Simulation summary

At the PBE0 level, orthorhombic perovskite calcium titanate shows a cell volume per atom of 11 Å3/atom. In the lab, CaTiO3 (Pnma) shows a volume of 11.17 Å³/atom (diffraction).
According to r²SCAN+rVV10, Zn3TeS2 (space group Cc) has a cell volume per atom of 22 Å3/atom.
According to r²SCAN+rVV10, h-BN (space group P63/mmc) has a cell volume per atom of 9 Å3/atom. In the lab, it shows a volume of 9.04 Å³/atom (diffraction).
At the r²SCAN+U level, Cu₇Cr₈SbO₃₂ (space group P1̄, No. 2) shows a cell volume per atom of 12 Å3/atom.
According to DFT-r2SCAN, NaGe₂N₃ (space group Cmc2₁, No. 36) has a cell volume per atom of 12 Å3/atom.
According to HSE06+D3, Tl₂SnCl₄F₂ (space group C2/m, No. 12) has a cell volume per atom of 27 Å3/atom.
According to DFT-r2SCAN, ilmenite-type MgSnO3 (space group R-3) has a cell volume per atom of 11 Å3/atom.
At the r²SCAN+rVV10 level, Ni5Se8 (space group F-43m) shows a cell volume per atom of 18 Å3/atom.
At the r²SCAN+rVV10 level, Eu2CdTl (space group Fm-3m) shows a cell volume per atom of 30 Å3/atom.
At the DFT-HSE06 level, SrHfP₂ (space group R3̄m, No. 166) shows a cell volume per atom of 23 Å3/atom.
According to r²SCAN+U, CaNi₂Fe(PO₄)₃ (space group Imma, No. 74) has a cell volume per atom of 11 Å3/atom.
At the DFT-r2SCAN level, SrMg31Ru32P32 (space group Cm) shows a cell volume per atom of 15 Å3/atom.